First-principles data

CHGNet 0.3.0 (machine-learned potential) gives orthorhombic KLiCu2Br4 (space group I222) (remark: without LO-TO splitting) an ω_max(Γ) of 288 cm⁻¹.

DFT-HSE06 predicts that orthorhombic PtNiCuRu (space group Pmmm) (remark: doubtful: the cell and its end members may not have kept one structure) has a formation energy referenced to the P4/mmm phases of PtNiCu2 and PtNiRu2 of 182.9 meV atom⁻¹.

DFT-HSE06 gives orthorhombic PbCd3Se2Te2 (space group Amm2) a calculated E_gap of 1.57 eV.

TM gives TaMoRu3Co3 (space group P4mm) a D(E) averaged from about 0.2 eV below to about 0.2 eV above EF of 0.820 states/eV per atom.

DFT-HSE06 predicts that monoclinic Pt2SiGe2 (space group Cm) has a D(E) averaged from about 0.2 eV below to about 0.2 eV above EF of 0.255 states/eV per atom.

DFT-PBEsol gives triclinic Ba2CaB2Se4O2 (space group P-1) a lowest optical-branch frequency at the BZ center (negative for an imaginary mode) of 37.89 cm⁻¹, an ε∞ (isotropic average) of 4.998 and a direction-averaged n(0) of 2.236.

GW (G0W0 from HSE06) gives cubic BaCaAgBi (space group F-43m) a calculated E_gap of 0.38 eV.

DFT-PBEsol predicts that orthorhombic Ca2PtAu5Al4 (space group Cmmm) has a Voigt–Reuss–Hill shear modulus of 44.64 GPa, a modulus of elasticity (Hill average) of 118.1 GPa, a max. Γ phonon freq. (computed cell) of 358.4 cm⁻¹, a Poisson's ratio νH in the Hill approximation of 0.323, a longitudinal sound speed in the polycrystalline material of 4.120 km s⁻¹ and a transverse wave speed cT in a polycrystalline solid of 2.106 km s⁻¹.

LAK predicts that trigonal Zr2SSeTe2 (space group P3m1) (+1.6% uniaxial strain along [11-20]) has a calculated E_gap of 0.00 eV.

SevenNet-l3i5 (machine-learned potential) predicts that Cs2NaYCl6 (space group Fm-3m) has a volume per atom of 32.5 Å3/atom. Experimentally, Cs2NaYCl6 (Fm-3m) has a volume of 30.97 Å³/atom (diffraction).

r2SCAN+D3(BJ) gives Ba2Ga2O5 (space group C2/m) a volume per atom of 14.8 Å3/atom.

rVV10 predicts that monoclinic Ge3S5Se (space group Cm) has a bulk modulus B of 40 GPa.

PET-OMAD-S (machine-learned potential) predicts that HfSn2PtS8 (space group C2/m) (-3% biaxial strain in the (100) plane) has an E(ε) − E(0) of 9.335 meV atom⁻¹ and an average in-plane normal stress (+ tensile, − compressive) of -2.427 GPa.

DFT-PBEsol gives W2Mo2Ir3Pt (space group Cmm2) a length of lattice vector a of 5.486 Å, a b-axis lattice constant of 8.872 Å, a c lattice constant of 4.828 Å, a mass density of 18.82 g/cm3 and a mean nearest-neighbour (NN) spacing of 2.705 Å.

DFT-PBEsol predicts that trigonal ScIn2N3 (space group P-3m1) has a hole eff. mass (directional harmonic avg.) of 0.401 mₑ, a Voigt–Reuss–Hill shear modulus of 110.0 GPa, a modulus of elasticity (Hill average) of 276.9 GPa, a C11 of 367.1 GPa and a C12 of 113.4 GPa.

PET-OMAD-S (machine-learned potential) predicts that rhombohedral ScInN2 (space group R-3m) has a ΔHf of -0.95 eV atom⁻¹.

DFT-PBEsol predicts that ZrHf2Ru3 (space group P4/mmm) (on the lattice of ZrTi2Ru3) has a 300 K lattice-scattering resistivity in the basal plane of 4.481 micro-ohm cm, a phonon resistivity ρph parallel to c at room temperature of 5.061 micro-ohm cm, an electron-phonon coupling strength λ of 0.154 and an electron mean free path λ (300 K) of 39.35 nm.

optB86b-vdW gives tetragonal Al3Zn2Sn (space group P4/mmm) (remark: doubtful: it includes the strain energy of another functional's geometry) a ΔHf of 0.11 eV atom⁻¹.

HSE12 gives Rb2PdHg2Cl8 (space group C2/m) (+2.25% shear strain between [010] and [001]) a calculated direct band gap of 3.920 eV.

DFT-r2SCAN predicts that rhombohedral YCd2SbO6 (space group R3) (+2.25% shear strain between [0001] and [11-20]) has a lowest optical-branch frequency at the BZ center (negative for an imaginary mode) of 89.23 cm⁻¹.

MS2 predicts that tetragonal K2PtF4 (space group P4/mmm) (remark: doubtful) has a hole eff. mass (directional harmonic avg.) of 0.861 mₑ.

MS-B86bl gives Lu2Pt2Al (space group C2/m) a D(E) averaged from about 0.4 eV below to about 0.4 eV above EF of 0.615 states/eV per atom.

DFT-r2SCAN predicts that tetragonal Cd2ZnSe3 (space group I-4m2) (at 3 GPa) has a length of lattice vector a of 4.136 Å, a c lattice constant of 17.87 Å, a mass density of 5.727 g/cm3, a mean nearest-neighbour (NN) spacing of 2.523 Å, a minimum distance from Se to its nearest neighbors of 2.442 Å and a maximum distance from Se to its first-shell neighbors of 2.607 Å.

DFT-r2SCAN gives rhombohedral SnGe6Si (space group R3m) a length of lattice vector a of 4.078 Å, a c lattice constant of 39.95 Å, a mass density of 5.045 g/cm3 and a mean nearest-neighbour (NN) spacing of 2.458 Å.